compound	space group	system	theory	remark	result	expt.
TaMo₂N₃	#187	-	PET-OMat-S (machine-learned potential)	-	volume 10.4 A^3/atom	-
4H-elemental silicon	-	-	GW (G0W0 from PBEsol)	-	calculated bandgap energy 1.04 eV	Si (diamond, Fd-3m): band gap = 1.17 eV
WReS₂Se₂	#156	-	PBE+D3(BJ)	-	enthalpy of formation -0.50 eV per atom	-
Co₂NiSi₆	#164	-	optB88-vdW	-	volume 13.0 A^3/atom	-
GeSi₂N₄	#6	+3% biaxial strain in the (001) plane	DFT-PBEsol	-	direction-averaged hole mass m_h (harmonic mean) 1.078 m_0; energy relative to the unstrained structure 24.10 meV per atom; average in-plane stress (σ_xx + σ_yy)/2 (tensile > 0) 11.43 GPa	-
MgCuO2	Pm	-	MACE-MPA-0 (machine-learned potential)	-	volume 12.5 A^3/atom	-
CuNbO₃	#167	-	PET-OMat-S (machine-learned potential)	-	volume 11.4 A^3/atom	CuNbO3 (C2/m): volume = 13.54 Å³/atom (diffraction)
Mg₂GeSiN₄	#7	+1.5% uniaxial strain along [010]	DFT-PBE	-	lattice constant a 5.118 Å; unit-cell parameter b 5.510 Å; lattice parameter c 8.288 Å; ρ_calc 3.702 g/cc; nearest-neighbor distance averaged over all atoms 1.856 Å; d_min(Mg–first shell) 2.071 Å	-
collapsed tetragonal calcium iron arsenide	-	-	RPBE	-	density of states N(E) averaged over approximately E_F ± 0.2 eV 0.485 states/eV per atom	-
ordered Bi₂Se₁.₅Te₁.₅	#6	+1.5% biaxial strain in the (001) plane	hybrid DFT (HSE06)	-	calculated minimum direct energy gap 1.115 eV	-
HfZr₂N₃	#164	-	PET-OMat-S (machine-learned potential)	-	enthalpy of formation -1.82 eV per atom	-
ordered Sc₀.₅In₀.₅N	#166	-	WC	-	volume 11.8 A^3/atom	-
SnNbS₄	#156	-	SevenNet-l3i5 (machine-learned potential)	doubtful: it includes the strain energy of another functional's geometry	enthalpy of formation -0.62 eV per atom	-
HfScAuGa	#216	on the lattice of LuScAuGa	LDA (VWN)	-	density of states N(E) averaged over approximately E_F ± 0.2 eV 1.294 states/eV per atom; avg. Fermi velocity v_F 2.007 10⁵ m/s	-
BaCdN2C2S2Cl2	Pm	-	SevenNet-l3i5 (machine-learned potential)	-	modulus of rigidity (Hill average) 4.63 GPa; aggregate Young's modulus Y (VRH) 12.08 GPa; Hill-averaged Poisson ratio 0.303; longitudinal acoustic velocity (polycrystalline average) 2.405 km/s; shear sound speed (polycrystalline) 1.279 km/s; Θ_D (elastic) 144.3 K	-
SnSi4CGe4	R3m	at 2 GPa	DFT (r2SCAN)	-	density of states N(E) averaged over approximately E_F ± 0.2 eV 0.103 states/eV per atom	-